Calculated properties

| formula | space group | case | method | mean atomic volume [Å3/atom] | experimental value |
|---|---|---|---|---|---|
| RhAl | P3m1 | - | optB86b-vdW | 14.5 | - |
| beta1-Cu3Al | Fm-3m | at 15 GPa | DFT-PBE | 11.5 | - |
| fluorite-type AuGa2 | - | - | WC | 19.0 | volume 18.57 Å³/atom (diffraction) |
| SrMgSi | P-6m2 | - | PET-MAD-S 1.6 (machine-learned potential) | 27.9 | - |
| TiAg2Al | P4mm | - | DFT (LDA) | 15.7 | - |
| B3 AlAs | - | +1.5% uniaxial strain along [001] | DFT-PBE | 23.7 | unstrained AlAs (F-43m): volume 22.67 Å³/atom (diffraction) |
| c-BN | - | +1% biaxial strain in the (111) plane | DFT-PBEsol | 6.0 | unstrained BN (F-43m): volume 5.91 Å³/atom (diffraction) |
| half-Heusler LiZnN | - | +3% biaxial strain in the (111) plane | DFT-PBEsol | 10.0 | unstrained LiZnN (F-43m): volume 9.67 Å³/atom (diffraction) |
| K | Im-3m | - | PBE+D4 | 70.6 | volume 75.62 Å³/atom (diffraction) |
| InAlP2 | P-4m2 | -1.2% uniaxial strain along [100] | DFT-PBE | 23.3 | - |
| fluorite-type BaF2 | - | at 8 GPa | DFT-PBEsol | 17.4 | BaF2 (Fm-3m) at ambient pressure: volume 19.86 Å³/atom (diffraction) |
| hexagonal close-packed Mg | - | at 2 GPa | MEAM (force field) | 22.1 | Mg (P63/mmc) at ambient pressure: volume 23.79 Å³/atom (diffraction) |